Calculated properties

L12 MnZn<sub>3</sub> in No. 221, (111)-oriented surface, 4.4 Å film by DFT-PBEsol (remark: not the ground state) -> net magnetic moment 0.81 μB/atom
CuO, thin film exposing the (101) face, about 8 Å thick, with S for the outermost O by DFT-PBEsol -> net magnetic moment 0.04 μB/atom
MnNiP in No. 62 by DFT (LDA) -> net magnetic moment 0.71 μB/atom
MnAu2 in I4/mmm, (001) surface, 17.4 Å film by DFT (LDA) -> net magnetic moment 1.34 μB/atom
YFePt<sub>4</sub> in No. 187 by DFT (LDA) -> net magnetic moment 0.43 μB/atom
EuSrAsI in R3m by DFT-HSE06 -> net magnetic moment 1.75 μB/atom
KTiSe<sub>2</sub> in No. 160 by DFT-PBEsol -> net magnetic moment 0.21 μB/atom
Fe<sub>3</sub>Co<sub>2</sub> in No. 166, (0001)-oriented surface, 12.3 Å film by DFT-r2SCAN -> net magnetic moment 2.41 μB/atom
β-FeB, (001)-oriented surface, 8.0 Å film by DFT-PBEsol -> net magnetic moment 0.90 μB/atom
CrF<sub>3</sub> in No. 167 by AM05 -> net magnetic moment 0.75 μB/atom
CoNiAlIn in No. 139 by DFT-r2SCAN -> net magnetic moment 0.22 μB/atom
FeCu in P4/mmm by DFT-PBEsol -> net magnetic moment 1.27 μB/atom; vs experiment: FeCu (alloy, Fm-3m): saturation moment per atom = 1.162 μB (0 K, saturation magnetization)